r²SCAN predicts that F substituting for O (F_O) (4-fold site) in Nb2LiNaO6 (space group R3) (1 in 24) has an a-axis lattice constant of 5.356 angstrom, a c-axis lattice parameter of 13.83 angstrom, an average distance from the dopant site to its 4 nearest neighbors of 2.241 angstrom and a ΔV_atom/V_atom of 0.474 %. GGA-PBE gives Bi substituting for Cd (Bi_Cd) in Ti2NiCdO6 (space group R3) (1 in 4) a substitution energy E_sub of 0.65 eV. GGA-PBE predicts that TiAl2BaO6 (space group R-3) (remark: doubtful) has a direction-averaged hole mass m_h (harmonic mean) of 1.671 m_0. GGA-PBEsol gives Al substituting for Hg (Al_Hg) (next to 3 S and 1 Se) in Zn3Hg2S2Se3 (space group Cm) (1 in 6) (remark: doubtful: the moment doesn't fit the electron count, so bands are partly filled on this k-mesh) a net magnetic moment of the simulation cell (spin only) of 0.552 μB and a maximum atom-resolved spin moment of 0.046 μB. In experiments on Mg0.25Zn0.75O (alloy, wurtzite, P63mc), the band gap is 3.8 eV (film, 300 K, optical absorption). PBE0@PBE gives Zn3MgO4 (space group Cm) a computed minimum direct band gap of 3.851 eV. r²SCAN predicts that InScN2 (space group P3m1) has a direction-averaged hole mass m_h (harmonic mean) of 0.657 m_0. GGA-PBE predicts that CdCaLi4Ge2 (space group R-3m) has a density of electronic states g(E) within roughly 0.4 eV on either side of the Fermi level of 0.257 states/eV per atom. GGA-PBEsol gives a neutral Te vacancy defect (v_Te) in a sheet of GeTe (36-atom cell) an electron affinity of 3.86 eV. GGA-PBEsol predicts that a neutral Sr vacancy defect (v_Sr) in TiSrLiH6 (space group F-43m) (36-atom cell) has a net magnetic moment of the simulation cell (spin only) of 2 μB and a maximum atom-resolved spin moment of 0.322 μB. r²SCAN+rVV10 predicts that the (11-20) facet of Al2Ga2PAs3 (space group R3m) (5.9 Å film) (remark: doubtful: it includes the strain energy of another functional's geometry) has a surface energy of 1.00 J/m². SCAN predicts that the (010) surface of In2AlPAs2 (space group Imm2) (18.7 Å film) has an electron affinity of 3.96 eV. r²SCAN gives a film, in (001) orientation, of ZnLi (about 7 Å thick, with Mg for the outermost Li) a vacuum work function of 3.48 eV. LDA predicts that a neutral Ni-on-Si antisite defect (Ni_Si) (site 1 of 5) in NiCo4Si10 (space group C2/m) (45-atom cell, from the pure elements) has a formation energy of 1.29 eV. revPBE predicts that a neutral Mo-on-W antisite (site 1 of 3) in W3MoO12 (space group P4mm) (32-atom cell) has a computed HOMO-LUMO gap of 0.016 eV. PBE+D3 predicts that GaIn2As3 (space group P3m1) (remark: doubtful: it includes the strain energy of another functional's geometry) has a heat of formation of -0.27 eV per atom. GGA-PBEsol gives the (11-20) facet of Ge3Si (space group P3m1) (5.9 Å film, hydrogen-capped) a computed minimum direct band gap of 2.238 eV. PET-OMAD-S (machine-learned potential) predicts that Hg4Cd4Te3SSe4 (space group R3m) has a volume per atom of 30.2 Å^3/atom. rev-vdW-DF2 predicts that MoWTe4 (space group C2/m) (remark: doubtful) has a direction-averaged hole mass m_h (harmonic mean) of 1.507 m_0. WC gives Zr substituting for Fe (Zr_Fe) in TaPb2FeO6 (space group Fm-3m) (1 in 4) a net magnetic moment of the simulation cell (spin only) of 14 μB and a maximum atom-resolved spin moment of 3.883 μB. Experiment gives undoped MgSiAs2 (I-42d) an optical gap of 1.83 eV (at an unstated temperature). PBE0@PBE predicts that a neutral Si-on-As antisite in chalcopyrite MgSiAs2 (space group I-42d) (32-atom cell) (remark: doubtful) has a computed max. energy gap near E_F of 1.218 eV. GGA-PBE gives the (100) facet of SnNiTi2 (space group Ama2) (4.6 Å film) a surface energy of 1.25 J/m². r²SCAN predicts that the (100) facet of Sn7La3 (space group Cmmm) (6.8 Å film) has a surface energy of 0.83 J/m². MACE-MPA-0+D3(BJ) (machine-learned potential) gives Cl substituting for Te (Cl_Te) (site 2 of 6) in BiSb2Te3 (space group P3m1) (1 in 18) a substitution energy E_sub of -0.73 eV. PBE+D3(BJ) predicts that a 2D form of Bi3SbSe2Te4 (space group Cm) (2 layers) has an energy of cleavage of 0.48 J/m². GGA-PBEsol predicts that the (100) facet of Ni2CeGe2 (space group I4/mmm) (8.2 Å film) has a density of electronic states g(E) within roughly 0.2 eV on either side of the Fermi level of 1.622 states/eV per atom. MACE-MPA-0 (machine-learned potential) gives the (010) facet of Zn4S3Se (space group Cm) (5.9 Å film) a surface energy of 0.42 J/m². Measurements on CdTe (cubic, F-43m) find an electron affinity of 4.28 eV. PBE0@PBE gives the (10-10) surface of wurtzite CdTe (space group P63mc) (16.1 Å film) an electron affinity of 3.74 eV. AM05 gives Sn substituting for Sb (Sn_Sb) in Al3As2Sb (space group Imm2) (1 in 5) (remark: doubtful) a net magnetic moment of the simulation cell (spin only) of 0.480 μB and a maximum atom-resolved spin moment of 0.109 μB. r²SCAN gives Al5NbC6 (space group C2/m) (remark: doubtful: it includes the strain energy of another functional's geometry) a heat of formation of 0.21 eV per atom. LDA gives Mo3NbS4Se4 (space group Pm) (remark: doubtful: it includes the strain energy of another functional's geometry) a heat of formation of -0.93 eV per atom. SevenNet-l3i5 (machine-learned potential) gives a neutral Mo-on-Re antisite defect (Mo_Re) in ReMoS3Se (space group P3m1) (24-atom cell, from the pure elements) (remark: doubtful: it includes the strain energy of another functional's geometry) a formation energy of -2.32 eV. GGA-PBE gives the (010) surface of TiPtSi2 (space group Pmc21) (14.0 Å film) a surface energy of 1.29 J/m².